First-principles data

According to r²SCAN+D4, ordered Rb₀.₅K₀.₅HCl₂ (space group I422) has a formation energy of -1.48 eV/atom.
According to PET-MAD-S 1.6 (machine-learned potential), Cd4ZnS4Te (space group I-4m2) has an elastic constant C44 of 23.95 GPa, a Poisson's ratio (Hill average) of 0.359, a longitudinal speed of sound in a polycrystal of 4.026 km/s, a transverse speed of sound in a polycrystal of 1.889 km/s and an elastic Debye temperature of 214.2 K.
According to MACE-MPA-0 (machine-learned potential), InCsTe₂ (space group I-4m2) has a lowest optical phonon at the zone centre (negative if imaginary) of 46.17 cm⁻¹.
At the SevenNet-l3i5+D3(BJ) (machine-learned potential) level, ordered CaCu₂Se₀.₅S₁.₅ (space group Cm) shows a volume of 17.1 Å³/atom.
At the rev-vdW-DF2 level, PbSnSeTe (space group Pmc2₁) shows a volume of 32.5 Å³/atom.
According to r²SCAN+SOC, ZrLaGe (space group P4/nmm) has a volume of 25.8 Å³/atom.
According to DFT-r2SCAN, NbHf₃C₂N₂ (space group P-6m2) (with the lattice vectors of Hf₃ZrC₂N₂) has a resistivity from phonons at 300 K (in the basal plane) of 37.51 μΩ cm, a resistivity from phonons at 300 K (along c) of 39.95 μΩ cm, an electron-phonon coupling constant λ of 0.447 and an electrons' mean free path at 300 K of 6.027 nm.
According to r²SCAN+rVV10, Sn₂OBr₂ (space group C2/m) has a formation energy of -1.16 eV/atom.
At the DFT (LDA) level, ZrTe₂ (space group C2/m) shows a volume of 28.1 Å³/atom.
As measured, Mg2GeO4 (spinel, Fd-3m) has an optical gap of 5.1 eV (film, spectroscopic ellipsometry). At the DFT-HSE06 level, gamma-Mg₂GeO₄ (+1.5% strain applied along the [001] axis) shows a calculated band gap of 5.20 eV.
At the TM level, PdCoNbSi₂ (space group I-4m2) shows a volume of 13.7 Å³/atom.
At the DFT-HSE06 level, Zn₂AgAu (space group Fm-3m) (with the lattice vectors of ScAgZn₂) shows a calculated band gap of 0.00 eV.
According to PET-OMat-S (machine-learned potential), Ni₃Ba (space group R-3m) (remark: without LO-TO splitting) has a highest zone-center phonon frequency of 255 cm-1.
According to DFT-PBEsol, MgPbO₂ (space group Pnma) (external pressure of 8 GPa) has a volume of 13.0 Å³/atom.
According to DFT-PBEsol, ZnK₂RbCsAs₂ (space group R3m) has a volume of 38.9 Å³/atom.
According to PET-OMat-S+D3(BJ) (machine-learned potential), Ga2NAs (space group P-4m2) has a volume of 16.6 Å³/atom.
According to vdW-DF3-opt1, ordered BaI₀.₅Cl₁.₅ (space group Cm) has a formation energy of -2.60 eV/atom.
At the DFT-PBEsol level, ordered Mo₀.₇₅W₀.₂₅O₃ (space group P1) (biaxially strained by +3% in the (001) plane, cell otherwise fixed) (remark: without LO-TO splitting) shows a highest zone-center phonon frequency of 1011 cm-1.
According to DFT-PBEsol, Zn₂CdRbKSe₄ (space group Cm) has a formation energy of -0.84 eV/atom.
At the DFT-r2SCAN level, AlLuO₃ (space group R32) (with the lattice vectors of GaAlO₃) shows a mean distance to the nearest neighbour of 1.861 Å and a mean distance from the Lu site to its 6 nearest neighbours of 2.087 Å.
At the DFT-r2SCAN level, Zn₂Hg₄S₃Se₃ (space group P3m1) ((0001) biaxial strain, ε = -2.25%) shows a lattice constant a of 4.038 Å, a lattice constant c of 21.03 Å, a density of 7.082 g/cm³, a mean distance to the nearest neighbour of 2.480 Å, a shortest distance from S to its first shell of neighbours of 2.310 Å and a longest distance from S to its first shell of neighbours of 2.551 Å.
According to DFT-PBEsol, RhIrSr (space group Imma) has a longitudinal speed of sound in a polycrystal of 4.361 km/s, a transverse speed of sound in a polycrystal of 2.175 km/s and an elastic Debye temperature of 274.7 K.
Measurements on LaNbO4 (C2/c) find an optical gap of 4.35 eV (from a fit that allows for excitons, at an unstated temperature, by diffuse reflectance, on a powder). At the HISS level, LaNbO4 (space group I41/a) (+1.6% biaxial strain in the (001) plane) shows a calculated band gap of 6.68 eV.
According to DFT-r2SCAN, Fr₆H₂BrCl₃ (space group Cm) has a highest zone-centre vibration of the computed cell of 546.2 cm⁻¹ and an energy of mixing from Fr3HCl2 and Fr3HBr2 in the P-3m1 structure of 1.240 meV/atom.
According to DFT-HSE06, CaKAs (space group P4/nmm) has a calculated smallest direct gap of 2.257 eV.
According to evGW@r²SCAN, BSH (space group P2₁/m) (with the lattice vectors of BSF) has a calculated band gap of 6.47 eV.
At the AM05 level, InMg₂Pd₃ (space group P-3m1) shows a formation energy of -0.66 eV/atom.
According to PET-OMAD-S (machine-learned potential), SiGe7 (space group P-4m2) (-1% uniaxial strain along [110]) has an energy relative to the unstrained cell of 0.523 meV/atom and a uniaxial stress, positive in tension of -0.759 GPa.
At the DFT-PBEsol level, AlCe₃N (space group Pm-3m) shows a formation energy of -0.73 eV/atom.
According to DFT-r2SCAN, Cu₂AgNi₂Pd (space group Cmmm) has a formation energy of 0.36 eV/atom.
At the evGW@r²SCAN level, Ag₂MgGeTe₄ (space group I-42m) shows a calculated smallest direct gap of 1.042 eV.
According to PET-MAD-S 1.6 (machine-learned potential), SbTe3 (space group P4/mmm) has a lowest optical phonon at the zone centre (negative if imaginary) of -40.76 cm⁻¹.